Simulation summary

Co$_2$Cu$_3$Al$_2$ (space group R3m, No. 160), -1% (0001) biaxial strain; DFT (PBEsol); calculated VBM–CBM gap 0.00 eV
ZrPt$_2$Se$_6$ (space group P-3m1, No. 164), in the unit cell of TiPt$_2$Se$_6$; DFT (PBE); calculated VBM–CBM gap 0.00 eV
matlockite-type BaFBr (space group P4/nmm, No. 129), +2.4% strain along [110], no Poisson relaxation; hybrid DFT (HSE06); calculated VBM–CBM gap 6.09 eV; vs experiment: unstrained BaFBr (P4/nmm): optical gap 7.6 eV (excitation spectrum threshold)
zinc-blende AlAs; DFT (PBEsol); calculated VBM–CBM gap 1.34 eV; vs experiment: band gap 2.16 eV (298 K)
Cd$_3$Se$_3$O$_{10}$ (space group P2$_1$, No. 4), -3% (010) biaxial strain; PBE0@PBE; calculated VBM–CBM gap 5.72 eV; vs experiment: unstrained Cd3Se3O10 (P21): band gap 4.39 eV (298 K, UV-vis diffuse reflectance)
rhombohedral AgBiSe$_2$ (space group R-3m, No. 166); PBE0; calculated VBM–CBM gap 1.10 eV; vs experiment: AgBiSe2 (P-3m1): band gap 0.6 eV (at an unstated temperature)
SnSb (space group P6/mmm, No. 191); DFT (LDA); calculated VBM–CBM gap 0.00 eV; vs experiment: SnSb (phase not stated): band gap 0 eV (a metal, no gap)
AsGa$_2$AlSb$_4$ (space group P-4m2, No. 115); DFT (LDA); calculated VBM–CBM gap 0.00 eV